RhNaCs2F6 in Fm-3m, +4.5% biaxial strain in the (001) plane
functional: r2SCAN50
theoretical energy band gap: 8.8 eV

Nb3Ta3As3SbP2 in C2
functional: DFT (r2SCAN)
average distance d_avg from P to the 6 nearest atoms: 2.592 Å
average distance d_avg from Sb to the 6 nearest atoms: 2.697 Å

CsLiTe in P-6m2
functional: PBEsol on HSE06 bands + SOC
direction-averaged μ_e at 300 K: 80.25 cm²/Vs
electron mobility perpendicular to the c axis at 300 K: 75.88 cm²/Vs
electron mobility parallel to c at 300 K: 88.98 cm²/Vs

CuNa2As in Cmcm, -1% uniaxial strain along [001]
functional: hybrid DFT (HSE06)
theoretical energy band gap: 1.3 eV

Ga4As2PSb in I-4
functional: hybrid DFT (HSE06)
theoretical smallest direct gap: 1.175 eV

RbZn4P2As in P4/mmm
functional: MACE-MPA-0+D3(BJ) (machine-learned potential)
cell volume per atom: 21 Å³ per atom

HgMg5S2Se2Te2 in P1
functional: PET-OMAD-S (machine-learned potential)
wavenumber of the lowest-lying optical phonon at the Brillouin zone centre (negative if imaginary): 32.78 cm-1

B2PSb in R3m, +4.5% biaxial strain in the (0001) plane
functional: PET-OMat-S (machine-learned potential)
energy difference ΔE with respect to the unstrained lattice: 50.93 meV per atom
mean in-plane stress σ_∥ (positive = tensile): 11.22 GPa

Zr3Y3Sb2As4 in P-1
functional: DFT-PBEsol
theoretical energy band gap: 0.0 eV

Ni2LiAs2 in Fmmm
functional: SOGGA11
D(E) averaged from about 0.4 eV below to about 0.4 eV above E_F: 0.643 states/eV per atom

RuMoVTa in P4mm
functional: hybrid DFT (HSE06)
D(E) averaged from about 0.2 eV below to about 0.2 eV above E_F: 0.245 states/eV per atom
mean Fermi speed: 4.680 10⁵ m/s

GaSbO4 in F-43m
functional: MS-B86bl
enthalpy of formation: -1.2 eV atom⁻¹

Bi4Ga4CdS in R3m
functional: DFT (r2SCAN)
remark: without LO-TO splitting
highest optical phonon frequency at Γ: 310 cm-1

CuPSe in Pnma
functional: rSCAN
D(E) averaged from about 0.4 eV below to about 0.4 eV above E_F: 0.185 states/eV per atom

Cu8PtNi in P4/m, +1.6% biaxial strain in the (001) plane
functional: vdW-DF-cx
theoretical energy band gap: 0.0 eV

MgMn2Se2Te in Imm2
functional: DFT (r2SCAN)
remark: not the ground state
wavenumber of the lowest-lying optical phonon at the Brillouin zone centre (negative if imaginary): 56.21 cm-1

wurtzite SiGe, -1.2% biaxial strain in the (0001) plane
functional: Tersoff (force field)
energy difference ΔE with respect to the unstrained lattice: 3.928 meV per atom
mean in-plane stress σ_∥ (positive = tensile): -2.508 GPa

BiMgBaF in P4/nmm, +2% biaxial strain in the (001) plane
functional: PBE0
theoretical energy band gap: 2.2 eV
experiment: unstrained BiMgBaF (LaOAgS-type (1111) tetragonal, P4/nmm): band gap = 0.9 eV (powder, diffuse reflectance)

ZnHgMg2Se4 in Pmm2
functional: DFT (LDA)
Debye temperature Θ_D from the average sound velocity: 211.7 K

HfBaSb2O8 in P-3m1
functional: TASK
m_e*: 0.52 m₀

NbS2 in C2/m
functional: r2SCAN+D3(BJ)
D(E) averaged from about 0.4 eV below to about 0.4 eV above E_F: 0.518 states/eV per atom
highest phonon frequency at q = 0 for the cell used in the calculation: 402.7 cm-1

Pd4ZrMg3 in P4/mmm
functional: hybrid DFT (HSE06)
D(E) averaged from about 0.2 eV below to about 0.2 eV above E_F: 0.429 states/eV per atom

TaLaBa2O6 in C2/m
functional: MN12-SX
theoretical energy band gap: 5.2 eV

LaKS2 in R-3m, +3% uniaxial strain along [1-100], other dimensions held
functional: DFT-PBEsol
ε_s: 13

GaIn2Ni3Co3Hf3 in Imm2
functional: PET-OMat-S (machine-learned potential)
VRH shear modulus G: 54.57 GPa
Young's modulus (Voigt–Reuss–Hill average): 145.8 GPa
highest phonon frequency at q = 0 for the cell used in the calculation: 209.0 cm-1
energy relative to the composition-weighted average of HfCoNiIn and HfCoNiGa in their F-43m forms: 5.861 meV per atom
ν_H: 0.336
polycrystalline P-wave velocity: 4.468 km s⁻¹

Sr2Cr3As2O2 in I-4m2
functional: r2SCAN+rVV10
D(E) averaged from about 0.2 eV below to about 0.2 eV above E_F: 0.330 states/eV per atom
spin polarization around the Fermi energy: 21.21 %
maximum local spin moment: 3.344 μ_B
experiment: Sr2Cr3As2O2 (I4/mmm): ordered moment = 3.34 μB (for Cr, neutron powder diffraction)

BaAlBSnO6 in R3
functional: vdW-DF2
cell volume per atom: 15 Å³ per atom

Cd4Zn2Se2Te3S in P1, -1% biaxial strain in the (100) plane
functional: DFT-PBEsol
energy difference ΔE with respect to the unstrained lattice: 1.633 meV per atom
mean in-plane stress σ_∥ (positive = tensile): -0.938 GPa

B2 RhMn
functional: DFT (LDA)
remark: not the ground state
magnetization M: 0.0 Bohr magnetons per atom

NbO in Pm-3m, +0.5% uniaxial strain along [111]
functional: DFT-PBEsol
cell volume per atom: 12 Å³ per atom
experiment: unstrained NbO (Pm-3m): volume = 12.44 Å³/atom (diffraction)

RhIrScMg in F-43m
functional: DFT (r2SCAN)
remark: without LO-TO splitting
highest optical phonon frequency at Γ: 313 cm-1

Ta2Si in I4/mcm
functional: HISS
cell volume per atom: 16 Å³ per atom